First-principles data

[DFT (PBEsol)] PtNi3GeSi3 in Pm, +2.4% biaxial strain in the (010) plane: cell volume per atom = 13.1 Å^3/atom
[Tersoff (force field)] Ge2Si in #12, -0.5% (001) biaxial strain: E(ε) − E(0) = 0.584 meV per atom, avg. in-plane stress (+ = tension) = -0.869 GPa
[DFT (r2SCAN)] In2AlBN4 in #8: cell volume per atom = 11.5 Å^3/atom
[DFT (r2SCAN)] ZnCdSe2 in P3m1: hole effective mass (harmonic mean over directions) = 0.315 m_e
[DFT (PBEsol)] Ti2MoGeSi5 in Cm: theoretical density = 5.342 g/cm³, average nearest-neighbor distance = 2.618 Å, cell parameter a = 8.738 Å, b = 3.145 Å, length of lattice vector c = 9.865 Å, β (conventional cell) = 111.8 °
[GW (G₀W₀@PBE)] alpha-quartz SiO2 in P3221, +2% biaxial strain in the (0001) plane: calculated minimum direct band gap = 9.114 eV [experiment: unstrained SiO2 (P42/mnm): optical gap = 8.75 eV (single crystal, 290 K, optical absorption threshold)]
[hybrid DFT (HSE06)] BN in P63/mmc, started as NiAs type: calculated VBM–CBM gap = 2.53 eV [experiment: BN (hexagonal layered, P63/mmc): band gap = 6.08 eV (two-photon excitation spectroscopy)]
[PET-OMat-S (machine-learned potential)] FeAsS in #14, -1% (100) biaxial strain: E(ε) − E(0) = 3.630 meV per atom, avg. in-plane stress (+ = tension) = -4.077 GPa
[hybrid DFT (HSE06)] Sb2Se3, sheet: calculated minimum direct band gap = 1.212 eV
[DFT (PBEsol)] A15 V3Si in Pm-3n, +1.5% biaxial strain in the (001) plane, other dimensions held: E(ε) − E(0) = 6.800 meV per atom, avg. in-plane stress (+ = tension) = 6.158 GPa
[DFT (PBE)] HfSnSeS3, sheet: E_vac − E_CBM = 6.18 eV
[DFT (PBEsol)] In in P63/mmc: cell volume per atom = 25.6 Å^3/atom [experiment: In (I4/mmm): volume = 26.14 Å³/atom (diffraction)]
[DFT (PBE)] HfSnMoS6, sheet: E_vac − E_CBM = 5.53 eV
[DFT (PBEsol)] HfZrPdPtSi2 in #26, -0.8% (010) biaxial strain: cell volume per atom = 15.7 Å^3/atom
[MACE-MPA-0 (machine-learned potential)] ordered Mg0.75Hg0.25O in #8: cell volume per atom = 13.5 Å^3/atom
[DFT (r2SCAN)] YCrO3 in #167, -1% (0001) biaxial strain: magnetic moment per atom = 0.00 Bohr magnetons per atom